| Crystal | Space group | System | Theory | Remark | Volume per atom [Å^3/atom] | experimental value |
|---|---|---|---|---|---|---|
| fcc CrH2 | - | - | DFT-PBE | not the ground state | 5.8 | - |
| shandite (Ni3Pb2S2) | - | -1.5% (0001) biaxial strain | SevenNet-l3i5 (machine-learned potential) | - | 18.1 | unstrained Ni3Pb2S2 (R-3m): volume = 17.51 Å³/atom (diffraction) |
| hafnium titanium tantalum silicide (HfTi2TaSi4) | Pmmm | at p = 4 GPa | DFT (r2SCAN) | - | 15.2 | - |
| In2GaTe2Se | P3m1 | -4.5% biaxial strain in the (0001) plane | DFT-PBEsol | - | 25.1 | - |
| Cd4SeTe3 | Cm | Cm site ordering, fraction of unlike pairs = 46% | DFT-PBEsol | - | 32.7 | - |
| Ag2CuIn | P4/mmm | at 16 GPa | AM05 | - | 14.9 | - |
| WMoS2Se2 | P-6m2 | +1.5% biaxial strain in the (0001) plane | GFN1-xTB (tight binding) | doubtful: it relaxed to a cell whose proportions differ from the given one's by over 8% | 18.7 | - |
| lanthanum ruthenium aluminum oxide (La2RuAlO6) | I4/m | - | MACE-MPA-0 (machine-learned potential) | - | 11.9 | - |